r2SCAN predicts that a (0001)-oriented film of Ru (ca. 9 Å thick, outermost ruthenium exchanged for molybdenum) has a density of states within about 0.2 eV of the Fermi level of 0.856 states/eV per atom.
HSE06 predicts that the (001) surface of AlPO4 (P21) (9.0 Å film) has an ionization potential of 9.07 eV.
PBEsol gives a Mg-on-Sr substitution in cubic perovskite SrTiO3 (1 out of 8) a lattice constant a of 3.882 Å, a mean distance from the doped site to its 12 nearest neighbours of 2.714 Å and a change in volume per atom of -0.833 %.
PBE gives the (110) surface of Cu (Fm-3m) (5.0 Å film) (remark: doubtful: it includes the strain energy of another functional's geometry) a surface energy of 1.53 J/m2. Experiment gives Cu (Fm-3m) a mean surface energy of 1.65 J/m².
PBE predicts that GaAl2BP4 (Pm) has a calculated widest gap near the Fermi level of 0.891 eV and a calculated gap between filled and empty levels of 0.891 eV.
HSE06@PBE predicts that the (110) surface of MgO (Fm-3m) (6.0 Å film) has an electron affinity of 2.53 eV. Measurements on MgO (Fm-3m) find an electron affinity of 1 eV.
PBEsol gives wurtzite HgTe (P63mc) a volume of 34.5 Å³/atom. Experimentally, HgTe (F-43m) has a volume of 33.70 Å³/atom (diffraction).
LAK gives the IrSbS(100) surface (Pmn2_1) (thickness t = 9.6 Å) an ionization potential of 4.99 eV.
r2SCAN gives a Cd-on-Al substitution in AlBN2 (Pmc2_1) (1 out of 8) a net spin moment of the cell of 1 μB and a largest spin moment on one atom of 0.188 μB.
PBEsol gives Li4Ti2SiGeO10 (P-4m2) a mean electronic relative permittivity of 3.683.
LDA predicts that the Ni(111) surface (thickness t = 8.1 Å) (remark: doubtful: it includes the strain energy of another functional's geometry) has a surface energy of 2.89 J/m2. Experimentally, Ni (Fm-3m) has a mean surface energy of 2.28 J/m².
rVV10 predicts that MnNiCl2Br2 (C2/m) has a formation energy of -0.91 eV/atom.
PBEsol predicts that a two-dimensional (2D) nanosheet of VCrCl6 (remark: doubtful: the cell and its end members may not have kept one structure) has an energy of mixing from CrCl3 and VCl3 as such sheets of 14.02 meV/atom.
PBE predicts that Hf2ZrNbTi4Si8 (Pmm2) has a density of 6.222 g/cm³, a mean distance to the nearest neighbour of 2.642 Å, a lattice constant a of 3.730 Å, a lattice constant b of 7.624 Å, a lattice constant c of 8.984 Å and a mean distance from Zr to its 12 nearest neighbours of 2.915 Å.
PBE gives C substituting for N (next to 1 Ge and 2 Si) in Ge3Si3N8 (P-6) (6.25% C) a net spin moment of the cell of 1 μB and a largest spin moment on one atom of 0.878 μB.
AM05 predicts that the D019 Ti3Sn(0001) surface (thickness t = 7.1 Å) has a work function of 3.82 eV.
PBEsol gives a P-on-Te substitution (site 3 of 6) in a sheet of BiSb3Te6 (1 out of 18) (remark: doubtful) a work function of 4.52 eV.
PBE gives neutral antisite Te on the Se sublattice in ordered CdSe0.5Te0.5 (P-4m2) (32-atom supercell, referenced to the pure elements) a formation energy of 0.32 eV.
PBE gives the Fe2Pt3Ni(001) surface (P2/m) (thickness t = 6.6 Å) a surface energy of 1.79 J/m2.
PBE gives C1b MnPtSb a density of states within about 0.4 eV of the Fermi level of 0.316 states/eV per atom, a spin polarisation near the Fermi level of 62.79 % and a largest spin moment on one atom of 3.875 μB. Measurements on it find an ordered moment of 4.02 μB (half-Heusler, for Mn, spin moment only, XMCD sum rules).
CHGNet 0.3.0+D3(BJ) (machine-learned potential) predicts that the GaP(110) surface (thickness t = 7.7 Å) has a surface energy of 0.67 J/m2. Experimentally, it has a surface energy of 0.94 J/m² ((110) face, fracture energy, fracture experiments).
PBEsol predicts that the Y2Mn2AlSb(010) surface (Amm2) (thickness t = 7.9 Å) has a mean distance to the nearest neighbour of 2.624 Å, a distance between the film's outermost nuclei of 6.321 Å and a shortest distance between two atoms of 2.178 Å.
MACE-MPA-0 (machine-learned potential) gives ThPt3 (P6_3/mmc) a bulk modulus of 177 GPa.
PET-MAD-S 1.6 (machine-learned potential) predicts that a neutral vacancy on the vanadium sublattice in CV2 (P-3m1) (C-rich chemical potentials, 27 atoms per supercell, biaxial ε_∥ = +2.25% in (0001)) has a formation energy of 3.69 eV.